Calculated properties

C$_3$ClN (space group P2$_1$/m) / r2SCAN+D3(BJ) / V/N: 17.3 Å³ per atom
In3AlP2Sb2 (space group Pmm2) / SOGGA / arithmetic mean of the Voigt and Reuss shear moduli: 26.33 GPa / isotropic Young's modulus in the Voigt–Reuss–Hill (VRH) scheme: 68.64 GPa / Poisson's ratio from the Hill-averaged bulk and shear moduli: 0.304 / Vickers hardness (empirical model): 3.975 GPa / longitudinal sound speed in the polycrystalline material: 4.315 km s⁻¹
MgZnSi$_2$P$_4$ (space group I$\bar{4}$) / HSE06 / effective mass of electrons: 0.33 m_e
Cr3N (space group P-6m2) / HISS / magnetic moment: 1.76 μB/atom
Ni$_3$PtN (space group Pm$\bar{3}$m) / r2SCAN+SOC / calculated E$_{gap}$: 0.00 eV
MgHgZnSe$_3$ (space group P3m1) / r2SCAN+D4 (remark: doubtful) / average ε$_∞$: 6.962 / orientationally averaged refractive index in the long-wavelength limit: 2.639
Ti$_2$TaVC$_4$ (space group P2/m) / PBEsol / Θ$_D$ (elastic): 804.1 K
Zn2KBO3Br2 (space group R32) / SevenNet-0 (machine-learned potential) / elastic modulus C$_{44}$: 5.96 GPa / Poisson's ratio from the Hill-averaged bulk and shear moduli: 0.314 / longitudinal sound speed in the polycrystalline material: 3.701 km s⁻¹ / transverse elastic wave velocity in the polycrystal: 1.928 km s⁻¹ / Θ$_D$ (elastic): 224.6 K
ordered Hg$_{0.75}$Zn$_{0.25}$Te (space group I$\bar{4}$2m) / PET-MAD-S 1.6 (machine-learned potential) / V/N: 33.6 Å³ per atom
ordered In$_{0.75}$Ga$_{0.25}$As (space group P$\bar{4}$m2), (110) plane strained biaxially by +1.5% / PBEsol (remark: without LO-TO splitting) / highest-frequency Γ mode without LO–TO splitting: 238 cm^-1
B4AsP3 (space group Cm) / mBJ (remark: doubtful) / effective mass of electrons: 0.33 m_e
TiTaVRh (space group F-43m) / r2SCAN / formation energy from the elements: -0.35 eV atom⁻¹
MgMoBr$_6$ (space group R$\bar{3}$) / HSE06 / elastic modulus C$_{44}$: 18.91 GPa / largest on-site spin moment: 1.652 μ_B / Poisson's ratio from the Hill-averaged bulk and shear moduli: 0.222 / longitudinal sound speed in the polycrystalline material: 3.168 km s⁻¹ / transverse elastic wave velocity in the polycrystal: 1.894 km s⁻¹ / Θ$_D$ (elastic): 205.8 K
IGZO (space group R3m), [0001]–[11$\bar{2}$0] shear strain: +4.5% / LDA / calculated E$_g$ (direct): 1.162 eV [lab value: unstrained InGaZnO4 (R-3m): band gap 3.5 eV (single crystal)]
CaMgY$_4$O$_8$ (space group Amm2) / r2SCAN / V/N: 13.7 Å³ per atom
CaLiBi (space group I4/mmm) / r2SCAN / density of states N(E) averaged over approximately E$_F$ ± 0.2 eV: 0.179 states/eV per atom
LaHg$_3$Al (space group I4mm), (001) plane strained biaxially by +0.5% / r2SCAN / lattice strain perpendicular to the (001) planes: -0.547 %
InGaBi$_2$S$_2$ (space group Cm), [001]–[010] shear strain: +2.25% / rVV10 / lowest zone-center optical phonon frequency (negative if imaginary): 39.68 cm^-1
Pb$_2$Zn$_2$Se$_3$Te (space group C2) / LDA / calculated E$_g$ (direct): 1.041 eV
CsNaS (space group P42/mmc) / AM05 / formation energy from the elements: -0.97 eV atom⁻¹
Fr$_2$NaGaF$_6$ (space group Fm$\bar{3}$m) / r2SCAN / V/N: 17.2 Å³ per atom
InZn$_2$ (space group C2/m) / HSE06 / density of states N(E) averaged over approximately E$_F$ ± 0.2 eV: 0.265 states/eV per atom
Ru$_4$CuAl$_5$ (space group P$\bar{6}$m2) / r2SCAN / phonon resistivity ρ$_{ph}$ perpendicular to c at T = 300 K: 19.41 micro-ohm cm / c-axis electron-phonon resistivity at 300 K: 4.715 micro-ohm cm / λ$_e$-ph: 0.313 / mean free path l$_e$ of conduction electrons at 300 K: 11.63 nm
ordered Ta$_{0.5}$Nb$_{0.5}$W$_5$ (space group P$\bar{1}$) / r2SCAN+SOC / density of states N(E) averaged over approximately E$_F$ ± 0.4 eV: 0.350 states/eV per atom
Zr3RhNi2 (space group P4/mmm) / HSE06 (remark: doubtful: this method may have relaxed the cell to another structure than the given one) / lowest zone-center optical phonon frequency (negative if imaginary): 49.33 cm^-1
Ca3Zn2P4 (space group C2/m) / PBEsol / bulk modulus: 65 GPa
YRuO$_3$ (space group Pnma), (010) plane strained biaxially by +1.6% / MACE-MPA-0 (machine-learned potential) / V/N: 11.9 Å³ per atom
YInAl$_2$N$_4$ (space group I$\bar{4}$) / DD-r2SCANH / calculated E$_{gap}$: 3.35 eV
In$_7$PSb$_6$ (space group I$\bar{4}$m2) / PBEsol / arithmetic mean of the Voigt and Reuss shear moduli: 21.16 GPa / isotropic Young's modulus in the Voigt–Reuss–Hill (VRH) scheme: 54.88 GPa / elastic modulus C$_{11}$: 77.58 GPa / elastic modulus C$_{12}$: 22.96 GPa / elastic modulus C$_{13}$: 35.55 GPa / elastic modulus C$_{33}$: 62.43 GPa
ScMo5 (space group C2/m), at 6 GPa / PBEsol+DMFT / largest screened d-shell local moment in the paramagnetic phase: 0.082 μ_B / largest instantaneous d-shell magnetic moment: 1.761 μ_B / quasiparticle mass renormalization: 1.082
ordered Ta$_{0.25}$Nb$_{0.75}$Mo (space group Pmmm), ε_[010] = +1.6%, uniaxial / HSE06 / calculated E$_{gap}$: 0.00 eV
defect zinc-blende Si$_3$P$_4$ / r2SCAN (remark: without LO-TO splitting) / highest-frequency Γ mode without LO–TO splitting: 517 cm^-1 [lab value: Si3P4 (P-43m): highest zone-centre phonon 494 cm⁻¹ (nanostructure, infrared absorption)]